compound & symmetry & case & theory & remark & result & expt. \\
\hline
strontium magnesium platinum silicide SrMg2PtSi & I4mm & (100) face, 4.4 Å thick layer & HSE06 hybrid DFT & - & work function 2.5 eV & - \\
Cu3SbTe4 & I-42m & - & r2SCAN meta-GGA & - & density of states within about 0.4 eV of the Fermi level 0.356 states/eV per atom & - \\
tantalum niobium vanadium nitride Ta2NbV3N6 & P-6 & neutral vanadium vacancy (Vac_V) (3-fold site), 36-atom supercell & r2SCAN meta-GGA & - & density of states within about 0.4 eV of the Fermi level 0.272 states/eV per atom & - \\
Mo2SSeTe2 & - & neutral Mo vacancy (next to 1 S, 2 Se and 3 Te) in a sheet, 36-atom cell & HSE06 hybrid DFT & - & height between the outermost atoms 3.834 Å; mean outward shift of the defect site's first shell of neighbours -0.089 Å; largest shift of a host atom 0.197 Å & - \\
AgGa2Al3 intermetallic & C2/m & - & GGA-PBEsol & doubtful & density of states within about 0.4 eV of the Fermi level 0.385 states/eV per atom & - \\
Mg6PtAg2 intermetallic & P-3m1 & (10-10) face, 4.1 Å thick layer & MS-PBEl & doubtful & work function 3.3 eV & - \\
vanadium telluride V2Te3 & - & ultrathin sheet & DFT-LDA & - & work function 4.9 eV & - \\
VCl3 & P-31m & - & HSE06+D3(BJ) & doubtful & computed widest gap near the Fermi level 2.523 eV & VCl3 (R-3): band gap 2.08 eV (film, 1 layer, 4.3 K, scanning tunnelling spectroscopy) \\
MgLa2GeO6 & R-3 & neutral La vacancy, 30-atom cell & r2SCAN meta-GGA & - & net spin moment of the cell 3 μB; largest spin moment on one atom 0.549 μB & - \\
Rb2CuCl2Br2 & Cmce & (100) surface, 8.1 Å film & GGA-PBEsol & - & electron affinity 4.6 eV & - \\
lithium lanthanum ruthenium oxide LiLa2RuO6 & P21/c & neutral interstitial hydrogen (H_i), 40-site supercell, all Δμ = 0 relative to the elemental phases & BEEF-vdW & not the ground state; doubtful: it includes the strain energy of another functional's geometry & formation energy 0.1 eV & - \\
Rh2AgSn2 intermetallic & P4/mbm & - & AM05 & - & computed band gap 0.0 eV & - \\
magnesium indium aluminum oxide Mg2InAl3O8 & C2/m & cobalt incorporated on the aluminum sublattice (Co_Al) (4-fold site), 1-in-6 replacement & HSE06 hybrid DFT & doubtful: it includes the strain energy of another functional's geometry & substitution energy 4.8 eV & - \\
calcium niobium nickel arsenide Ca2NbNi3As4 & C222 & lead incorporated on the arsenic sublattice (Pb_As) (site 3 of 3), 1-in-12 replacement & optB88-vdW & - & density of states within about 0.4 eV of the Fermi level 0.500 states/eV per atom & - \\
hafnium titanium copper germanide HfTiCu2Ge4 & P4mm & tungsten incorporated on the titanium sublattice (W_Ti), 1-in-4 replacement & AM05 & doubtful: it includes the strain energy of another functional's geometry & substitution energy 1.7 eV & - \\
SnSbTe3 & P21/m & ultrathin sheet, number of layers: 1 & r²SCAN+SOC & doubtful: it includes the strain energy of another functional's geometry & formation energy -0.1 eV/atom & - \\